{"compound": "Cu₂Ti₃CrS₈", "space_group": "R-3m, no. 166", "method": "DFT (PBEsol)", "highest spin magnetic moment among all atomic sites [μB]": 2.594, "energy of mixing ΔE_mix (reference states: CuTi₂S₄ and CuCr₂S₄, both in space group Fd-3m) [meV per atom]": -0.343}
{"compound": "2H-silicon carbide", "space_group": "P6₃mc, no. 186", "system": "neutral C vacancy (V(C)), 36-site supercell", "method": "PBE+D3(BJ)", "highest spin magnetic moment among all atomic sites [μB]": 0.512}
{"compound": "GeSi₂N₄", "space_group": "P2₁/m, no. 11", "system": "neutral Si vacancy (V(Si)) (site 1 of 2), 28-site supercell", "method": "AM05", "highest spin magnetic moment among all atomic sites [μB]": 0.627}
{"compound": "CdCl2-type cobalt dichloride", "system": "2D sheet, layer count 1", "method": "vdW-DF-cx", "highest spin magnetic moment among all atomic sites [μB]": 2.459}
{"compound": "cadmium chromium selenide spinel", "method": "revTPSS", "highest spin magnetic moment among all atomic sites [μB]": 3.048}
{"compound": "ordered Ge₁.₅Si₁.₅N₄", "space_group": "P-6, no. 174", "system": "neutral N vacancy (V(N)) (next to 3 Ge), 28-site supercell", "method": "DFT (PBEsol)", "highest spin magnetic moment among all atomic sites [μB]": 0.127}
{"compound": "TiIrBr₆", "space_group": "C2, no. 5", "method": "DFT-LDA", "highest spin magnetic moment among all atomic sites [μB]": 0.732}
{"compound": "VNiSi", "space_group": "F-43m, no. 216", "system": "(110) surface plane, film 5.7 angstroms in thickness", "method": "DFT (PBEsol)", "highest spin magnetic moment among all atomic sites [μB]": 0.461}
{"compound": "LiMnVO₄", "space_group": "Cmcm, no. 63", "method": "DFT (PBEsol)", "remark": "not the ground state", "highest spin magnetic moment among all atomic sites [μB]": 3.842}
{"compound": "double perovskite strontium nickel tungstate", "space_group": "I4/m, no. 87", "system": "(100) surface plane, film 11.2 angstroms in thickness", "method": "hybrid DFT (HSE06)", "remark": "not the ground state", "highest spin magnetic moment among all atomic sites [μB]": 1.686}
{"compound": "LiNbO3-type manganese(II) titanate", "method": "optB88-vdW", "remark": "not the ground state", "highest spin magnetic moment among all atomic sites [μB]": 4.347, "measured": "ordered moment 3.9 μB (for Mn, at 2 K, by neutron diffraction)"}
{"compound": "xenotime-type lutetium arsenate", "system": "Mo substituting for As (Mo(As)), site fraction 1/8", "method": "DFT (PBEsol)", "remark": "doubtful", "highest spin magnetic moment among all atomic sites [μB]": 0.395}
{"compound": "Cs₂NiO₂", "space_group": "I4/mmm, no. 139", "system": "(110) surface plane, film 12.3 angstroms in thickness", "method": "PBE+U", "highest spin magnetic moment among all atomic sites [μB]": 1.433}
{"compound": "MnZnCl₄", "space_group": "C2/m, no. 12", "system": "2D sheet, layer count 1", "method": "vdW-DF", "highest spin magnetic moment among all atomic sites [μB]": 4.531}
{"compound": "MnBi2S4", "space_group": "R-3m", "system": "sheet, 2 layers", "method": "DFT-LDA", "highest spin magnetic moment among all atomic sites [μB]": 4.655}
{"compound": "rutile manganese difluoride", "method": "LAK", "highest spin magnetic moment among all atomic sites [μB]": 4.602, "measured": "ordered moment 5 μB (rutile, for Mn)"}